According to PET-OMAD-S (machine-learned potential), tetragonal LaNi$_{2}$P$_{2}$ (I4/mmm) has a shear modulus (Hill average) of 67.45 GPa, a Young's modulus (Hill average) of 170.3 GPa, an elastic constant C11 of 251.3 GPa, an elastic constant C12 of 84.35 GPa, an elastic constant C13 of 83.23 GPa and an elastic constant C33 of 129.3 GPa.
According to PBEsol, trigonal BaAlGeH (P3m1) (-1.6% uniaxial strain along [0001]) has a shear modulus (Hill average) of 41.09 GPa, a Young's modulus (Hill average) of 97.59 GPa, an elastic constant C11 of 131.5 GPa, an elastic constant C12 of 29.35 GPa and an elastic constant C13 of 27.91 GPa.
According to PET-OMAD-S (machine-learned potential), LiMgAs (F-43m) has a shear modulus (Hill average) of 33.93 GPa, a Young's modulus (Hill average) of 83.41 GPa, an elastic constant C11 of 93.86 GPa, an elastic constant C12 of 30.13 GPa, an elastic constant C44 of 35.38 GPa and a highest zone-centre vibration of the computed cell of 393.3 cm⁻¹.
At the PET-MAD-S 1.6 (machine-learned potential) level, tetragonal AlB$_{2}$P$_{3}$ (I$\bar{4}$m2) shows a shear modulus (Hill average) of 95.62 GPa, a Young's modulus (Hill average) of 229.2 GPa, an elastic constant C11 of 254.7 GPa, an elastic constant C12 of 36.76 GPa, an elastic constant C13 of 73.81 GPa and an elastic constant C33 of 265.3 GPa.
At the PET-OMat-S (machine-learned potential) level, CaCN2 (R-3m) shows a shear modulus (Hill average) of 22.60 GPa, a Young's modulus (Hill average) of 60.94 GPa, an elastic constant C11 of 95.47 GPa, an elastic constant C12 of 31.69 GPa, an elastic constant C13 of 49.57 GPa and an elastic constant C33 of 191.3 GPa.
According to PBEsol, rock-salt BaO (Fm-3m) (at 6 GPa) has a shear modulus (Hill average) of 41.23 GPa, a Young's modulus (Hill average) of 109.4 GPa, an elastic constant C11 of 190.5 GPa, an elastic constant C12 of 62.04 GPa and an elastic constant C44 of 30.42 GPa. Measurements on BaO (Fm-3m) at ambient pressure find a shear modulus of 36.7 GPa, a C12 of 50 GPa (experimental value quoted from Madelung's handbook) and a C44 of 34 GPa (single crystal, single-crystal ultrasonics). Measurements on BaO (rocksalt, Fm-3m) at ambient pressure find a C11 of 121 GPa.
According to PBEsol, cubic NaLiS (F$\bar{4}$3m) has a shear modulus (Hill average) of 13.72 GPa, a Young's modulus (Hill average) of 36.36 GPa, a highest zone-centre vibration of the computed cell of 359.5 cm⁻¹, an energy of mixing from Li2S and Na2S in the Fm-3m structure of 74.54 meV/atom, a Poisson's ratio (Hill average) of 0.325 and a longitudinal speed of sound in a polycrystal of 5.467 km/s.
At the PBEsol level, stishovite (SiO$_{2}$) shows a shear modulus (Hill average) of 213.6 GPa, a Young's modulus (Hill average) of 516.1 GPa, an elastic constant C11 of 426.8 GPa, an elastic constant C12 of 200.5 GPa and an elastic constant C13 of 184.4 GPa. When SiO2 (P42/mnm) is measured, the shear modulus is 220.3 GPa (single crystal, Hill average of measured single-crystal constants), the Young's modulus is 536.16 GPa (stishovite, 298 K, isotropic aggregate average from single-crystal elastic constants), the C11 is 453 GPa (stishovite (rutile structure), 298 K), the C12 is 211 GPa (stishovite (rutile structure), 298 K) and the C13 is 204 GPa (stishovite, Brillouin scattering).
At the LDA level, NaCl-type BaS shows a shear modulus (Hill average) of 27.57 GPa, a Young's modulus (Hill average) of 70.11 GPa, an elastic constant C11 of 116.9 GPa, an elastic constant C12 of 18.15 GPa and an elastic constant C44 of 18.27 GPa.
At the PET-OMAD-S (machine-learned potential) level, defect chalcopyrite CdIn$_{2}$Te$_{4}$ shows a shear modulus (Hill average) of 13.63 GPa, a Young's modulus (Hill average) of 34.54 GPa, an elastic constant C11 of 35.44 GPa, an elastic constant C12 of 18.36 GPa, an elastic constant C13 of 19.85 GPa and an elastic constant C33 of 35.71 GPa.
According to EAM (force field), Ti (Fm-3m) has a shear modulus (Hill average) of 34.19 GPa, a Young's modulus (Hill average) of 91.99 GPa, an elastic constant C11 of 120.5 GPa, an elastic constant C12 of 88.34 GPa, an elastic constant C44 of 56.32 GPa and a Poisson's ratio (Hill average) of 0.345. Experiment gives Ti (P63/mmc) a Young's modulus of 120 GPa (typical value). Experiment gives Ti (hcp, P63/mmc) a Poisson's ratio of 0.34. Experiment gives Ti (hexagonal, P63/mmc) a shear modulus of 44 GPa.
At the PBEsol level, tetragonal Na$_{2}$IF (P4/mmm) shows a shear modulus (Hill average) of 11.43 GPa, a Young's modulus (Hill average) of 29.08 GPa, a highest zone-centre vibration of the computed cell of 257.8 cm⁻¹, a Poisson's ratio (Hill average) of 0.272, a longitudinal speed of sound in a polycrystal of 3.403 km/s and a transverse speed of sound in a polycrystal of 1.905 km/s.
According to PET-OMAD-S (machine-learned potential), tetragonal ZrSiS (P4/nmm) has a shear modulus (Hill average) of 84.36 GPa, a Young's modulus (Hill average) of 208.2 GPa, an elastic constant C11 of 240.2 GPa, an elastic constant C12 of 93.51 GPa, an elastic constant C13 of 73.87 GPa and an elastic constant C33 of 216.2 GPa.
According to PET-OMAD-S (machine-learned potential), rock-salt ScS has a shear modulus (Hill average) of 58.34 GPa, a Young's modulus (Hill average) of 147.7 GPa, an elastic constant C11 of 267.6 GPa, an elastic constant C12 of 23.76 GPa, an elastic constant C44 of 33.85 GPa and a Poisson's ratio (Hill average) of 0.266.
At the PET-OMAD-S (machine-learned potential) level, cubic K$_{3}$LiI$_{4}$ (Pm$\bar{3}$m) shows a shear modulus (Hill average) of 6.38 GPa, a Young's modulus (Hill average) of 16.54 GPa, a highest zone-centre vibration of the computed cell of 124.4 cm⁻¹, a Poisson's ratio (Hill average) of 0.297, a longitudinal speed of sound in a polycrystal of 2.580 km/s and a transverse speed of sound in a polycrystal of 1.387 km/s.
According to SevenNet-0 (machine-learned potential), HfZrCAs (P4/mmm) has a shear modulus (Hill average) of 83.82 GPa, a Young's modulus (Hill average) of 211.1 GPa, an elastic constant C11 of 251.3 GPa, an elastic constant C12 of 148.8 GPa, an elastic constant C13 of 42.63 GPa and an elastic constant C33 of 346.4 GPa.
According to PET-OMAD-S (machine-learned potential), CaPb2Bi2 (P-3m1) has a shear modulus (Hill average) of 5.41 GPa, a Young's modulus (Hill average) of 15.40 GPa, an elastic constant C11 of 43.29 GPa, an elastic constant C12 of 39.52 GPa, an elastic constant C13 of 23.90 GPa and an elastic constant C33 of 44.98 GPa.
According to PBEsol, trigonal Al$_{2}$PAs (P3m1) (+3.6% biaxial strain in the (0001) plane) has a shear modulus (Hill average) of 39.85 GPa, a Young's modulus (Hill average) of 98.45 GPa, an elastic constant C11 of 116.3 GPa, an elastic constant C12 of 36.72 GPa and an elastic constant C13 of 29.01 GPa.
According to PBEsol, 2H-YCuO$_{2}$ (P6$_{3}$/mmc) has a shear modulus (Hill average) of 34.97 GPa, a Young's modulus (Hill average) of 96.11 GPa, an elastic constant C11 of 188.9 GPa, an elastic constant C12 of 68.45 GPa and an elastic constant C13 of 94.76 GPa.
At the PET-OMAD-S (machine-learned potential) level, Heusler HfAu$_{2}$In shows a shear modulus (Hill average) of 26.43 GPa, a Young's modulus (Hill average) of 74.51 GPa, an elastic constant C11 of 149.3 GPa, an elastic constant C12 of 131.7 GPa, an elastic constant C44 of 52.88 GPa and a Poisson's ratio (Hill average) of 0.410.
At the rigid-ion Morse (force field) level, rhombohedral Mg$_{2}$SiGeO$_{6}$ (R3) shows a shear modulus (Hill average) of 88.37 GPa, a Young's modulus (Hill average) of 230.2 GPa, a highest zone-centre vibration of the computed cell of 892.4 cm⁻¹, an energy of mixing from MgGeO3 and MgSiO3 in the R-3 structure of 7.885 meV/atom, a Poisson's ratio (Hill average) of 0.302 and a longitudinal speed of sound in a polycrystal of 8.563 km/s.
At the PET-OMAD-S (machine-learned potential) level, tetragonal InGa$_{3}$P$_{4}$ (P$\bar{4}$m2) shows a shear modulus (Hill average) of 38.36 GPa, a Young's modulus (Hill average) of 98.15 GPa, an elastic constant C11 of 133.4 GPa, an elastic constant C12 of 30.98 GPa, an elastic constant C13 of 57.11 GPa and an elastic constant C33 of 109.5 GPa.
According to PBEsol, trigonal Ga$_{3}$P$_{2}$Sb (P3m1) has a shear modulus (Hill average) of 40.39 GPa, a Young's modulus (Hill average) of 101.4 GPa, an elastic constant C11 of 126.3 GPa, an elastic constant C12 of 42.93 GPa, an elastic constant C13 of 34.16 GPa and an elastic constant C33 of 145.9 GPa.
At the PET-OMAD-S (machine-learned potential) level, Cd3STe2 (I-4m2) shows a shear modulus (Hill average) of 13.93 GPa, a Young's modulus (Hill average) of 37.84 GPa, an elastic constant C11 of 69.87 GPa, an elastic constant C12 of 25.94 GPa, an elastic constant C13 of 38.87 GPa and an elastic constant C33 of 54.04 GPa.
At the PET-OMAD-S (machine-learned potential) level, CdHgSe2 (P-4m2) shows a shear modulus (Hill average) of 14.73 GPa, a Young's modulus (Hill average) of 40.29 GPa, a highest zone-centre vibration of the computed cell of 181.6 cm⁻¹, a Poisson's ratio (Hill average) of 0.368, a longitudinal speed of sound in a polycrystal of 3.203 km/s and a transverse speed of sound in a polycrystal of 1.464 km/s.
At the PET-MAD-S 1.6 (machine-learned potential) level, cubic ScCuSn (F$\bar{4}$3m) shows a shear modulus (Hill average) of 52.61 GPa, a Young's modulus (Hill average) of 130.9 GPa, an elastic constant C11 of 149.5 GPa, an elastic constant C12 of 53.04 GPa, an elastic constant C44 of 55.75 GPa and a Poisson's ratio (Hill average) of 0.244.
At the PBEsol level, zinc-blende ZnS (+2% biaxial strain in the (001) plane) shows a shear modulus (Hill average) of 34.33 GPa, a Young's modulus (Hill average) of 89.32 GPa, an energy relative to the unstrained cell of 3.608 meV/atom, a Poisson's ratio (Hill average) of 0.301 and a longitudinal speed of sound in a polycrystal of 5.379 km/s. In experiments on unstrained ZnS (F-43m), the longitudinal speed of sound is 5.398 km/s (295 K, Voigt-Reuss-Hill average of measured elastic constants). In experiments on unstrained ZnS (sphalerite, F-43m), the shear modulus is 31.5 GPa (298 K, isotropic average) and the Poisson's ratio is 0.29 (CVD material). In experiments on unstrained ZnS (zinc blende, F-43m), the Young's modulus is 74.5 GPa.
At the PET-OMAD-S (machine-learned potential) level, cubic RbZnF$_{3}$ shows a shear modulus (Hill average) of 37.94 GPa, a Young's modulus (Hill average) of 97.91 GPa, an elastic constant C11 of 127.4 GPa, an elastic constant C12 of 53.04 GPa, an elastic constant C44 of 38.45 GPa and a Poisson's ratio (Hill average) of 0.290.
At the PET-OMat-S (machine-learned potential) level, trigonal AuAg$_{2}$In (P3m1) (remark: doubtful: it relaxed to a cell whose proportions differ from the given one's by over 8%) shows a shear modulus (Hill average) of 13.44 GPa, a Young's modulus (Hill average) of 37.80 GPa, an elastic constant C11 of 68.53 GPa, an elastic constant C12 of 55.99 GPa, an elastic constant C13 of 73.60 GPa and an elastic constant C33 of 126.9 GPa.
At the PET-OMAD-S (machine-learned potential) level, cubic BAs (F$\bar{4}$3m) shows a shear modulus (Hill average) of 107.7 GPa, a Young's modulus (Hill average) of 254.8 GPa, an elastic constant C11 of 243.3 GPa, an elastic constant C12 of 79.04 GPa, an elastic constant C44 of 129.2 GPa and a Poisson's ratio (Hill average) of 0.183. Experimentally, it has a shear modulus of 128 GPa (zinc blende, single crystal, from measured elastic constants), a Young's modulus of 388 GPa (cubic, single crystal), a C11 of 285 GPa (cubic, single crystal, 298 K), a C12 of 76 GPa (single crystal, 295 K, picosecond interferometry), a C44 of 149 GPa (zinc blende, single crystal, 300 K, picosecond ultrasonics with literature bulk modulus) and a Poisson's ratio of 0.22 (cubic).
According to MACE-MPA-0 (machine-learned potential), tetragonal MgSnP (P4/nmm) has a shear modulus (Hill average) of 23.49 GPa, a Young's modulus (Hill average) of 62.02 GPa, an elastic constant C11 of 98.51 GPa, an elastic constant C12 of 50.60 GPa, an elastic constant C13 of 33.81 GPa and an elastic constant C33 of 87.24 GPa.
At the PET-OMAD-S (machine-learned potential) level, cubic Sr$_{3}$Ca (Pm$\bar{3}$m) shows a shear modulus (Hill average) of 6.99 GPa, a Young's modulus (Hill average) of 17.77 GPa, a highest zone-centre vibration of the computed cell of 124.3 cm⁻¹, an energy of mixing from Ca and Sr in the Fm-3m structure of 8.792 meV/atom and a Poisson's ratio (Hill average) of 0.271.